{"compound": "cotunnite-type SnCl2", "space_group": "Pnma", "measured": "volume 26.49 Å³/atom (diffraction)", "method": "rev-vdW-DF2", "volume [Å³ per atom]": 26.6}
{"compound": "HgSnSeTe", "space_group": "P3m1", "method": "r2SCAN+rVV10", "density of states within about 0.2 eV of the Fermi level [states/eV per atom]": 0.218}
{"compound": "NiTaB", "space_group": "Cmcm", "method": "DFT-r2SCAN", "longest distance from B to its first shell of neighbours [Å]": 1.791}
{"compound": "Ga4AlN2As3", "space_group": "Imm2", "method": "DFT-r2SCAN", "shear modulus (Hill average) [GPa]": 60.56, "Young's modulus (Hill average) [GPa]": 152.4, "Poisson's ratio (Hill average)": 0.258, "Vickers hardness (empirical estimate) [GPa]": 9.145, "longitudinal speed of sound in a polycrystal [km/s]": 5.886}
{"compound": "NiCoZr2", "space_group": "Amm2", "method": "EAM (force field)", "remark": "doubtful: it relaxed to a cell whose proportions differ from the given one's by over 8%", "volume [Å³ per atom]": 16.0}
{"compound": "In4Ag5Ni", "space_group": "C2/m", "method": "PET-OMat-S (machine-learned potential)", "volume [Å³ per atom]": 21.3}
{"compound": "Al2IrMn2B2", "space_group": "Cmmm", "method": "OFR2", "density of states within about 0.2 eV of the Fermi level [states/eV per atom]": 0.420, "spin polarisation near the Fermi level [%]": 59.81, "largest spin moment on one atom [μB]": 0.588}
{"compound": "half-Heusler IrNbGe", "method": "DFT-PBEsol", "bulk modulus [GPa]": 208}